First-principles data

Task: estimate the PBEsol result for TiAg2 (Cmcm) (lattice parameters set to TiCu2 values).
Answer: calculated band gap 0.00 eV

Task: estimate the r2SCAN result for CsLiZnSe2 (I-4m2).
Answer: hole conductivity effective mass (directional harmonic mean) 0.638 m0

Q: What does r²SCAN+SOC give for Ba2LaRuO6 (R-3) (remark: not the ground state)?
A: The maximum local spin moment is 2.085 μ_B and the largest magnitude of the atomic orbital moment μL is 0.024 μ_B.
When Ba2LaRuO6 (P-1) is measured, the ordered moment is 1.96 μB (powder, for Ru, neutron diffraction).

Q: What does HSE06 give for Mn2FeHf3Sb6 (P-31m)?
A: The net spin moment is 1.06 μB/atom.

Task: estimate the PET-OMat-S (machine-learned potential) result for Ag3AuAl4 (P4/mmm).
Answer: softest optical mode frequency at q = 0 (negative if unstable) 38.54 1/cm

Task: estimate the r2SCAN result for La2GaCu3O6 (C2/m) (remark: doubtful: the cell and its end members may not have kept one structure).
Answer: excess enthalpy over a mechanical mixture of R-3m LaCuO2 and R-3m GaCuO2 96.75 meV/atom

Task: estimate the PBEsol result for Cd8S5Te3 (P3m1).
Answer: shear modulus (VRH average) 14.95 GPa, VRH-averaged elastic modulus E 40.85 GPa, C11 71.77 GPa, C12 42.27 GPa, C13 37.27 GPa and C33 81.06 GPa

Task: estimate the r²SCAN+D3(BJ) result for ZrTiTe4 (P2/m).
Answer: density of electronic states g(E) within roughly 0.2 eV on either side of the Fermi level 0.302 states/eV per atom

Q: What does HSE06 give for NbRu3Al2 (Cmmm)?
A: The calculated band gap is 0.00 eV.

Task: estimate the HSE06 result for Sb2ScAlO6 (R3m).
Answer: calculated Eg (direct) 4.470 eV

Task: estimate the rMS-RPBEl result for Rh3As2 (P-3m1).
Answer: calculated band gap 0.00 eV

Task: estimate the N12 result for Li2Al (C2/m).
Answer: cell volume per atom 16.0 Å³/atom

Task: estimate the HSE06 result for BeTe (F-43m) (-1.2% biaxial strain in the (110) plane).
Answer: calculated Eg (direct) 4.342 eV
In experiments on unstrained BeTe (F-43m), the smallest direct gap is 4.2 eV.

Q: What does rev-vdW-DF2 give for antimony selenide iodide (P6_3mc) (remark: doubtful)?
A: The Tr(κL)/3 at 300 K is 1.926 W m⁻¹ K⁻¹, the lattice thermal conductivity parallel to c (300 K) is 0.545 W m⁻¹ K⁻¹ and the average κL at 300 K (isotopically pure) is 1.932 W m⁻¹ K⁻¹.

Task: estimate the GFN1-xTB (tight binding) result for Pt3Se4S4 (R3).
Answer: density of electronic states g(E) within roughly 0.4 eV on either side of the Fermi level 0.467 states/eV per atom and highest Gamma-point phonon wavenumber of the calculated cell 393.0 1/cm

Q: What does PBEsol give for SnHfSi2O8 (P2/m)?
A: The cell volume per atom is 10.0 Å³/atom.

Q: What does r2SCAN give for Hf3GeC (Cmcm) (lattice parameters set to Hf3SiC values)?
A: The density of electronic states g(E) within roughly 0.2 eV on either side of the Fermi level is 0.447 states/eV per atom.

Task: estimate the r2SCAN result for Ti3Zn2Al (Cmmm) (remark: without LO-TO splitting).
Answer: maximum zone-center phonon frequency (no LO-TO splitting) 337 1/cm

Task: estimate the PBEsol result for YHfCu4 (P4/mmm).
Answer: cell volume per atom 15.7 Å³/atom

Task: estimate the r2SCAN result for RbCd4P2As (R-3m) (+1% biaxial strain in the (0001) plane).
Answer: elastic strain energy 1.740 meV/atom and average in-plane normal stress (+ tensile, − compressive) 1.053 GPa

Q: What does optB88-vdW give for In2Al2AsSb3 (P3m1)?
A: The formation enthalpy is -0.22 eV/atom.

Q: What does HSE06 give for ZrNb4 (C2/m)?
A: The softest optical mode frequency at q = 0 (negative if unstable) is -49.73 1/cm.

Task: estimate the PBEsol result for cadmium gallium oxide (P-42m) ((001) biaxial strain, ε = +2.4%).
Answer: low-frequency dielectric constant 8.1

Task: estimate the HSE06 result for Zn4GaSi (Pmmm).
Answer: calculated band gap 0.00 eV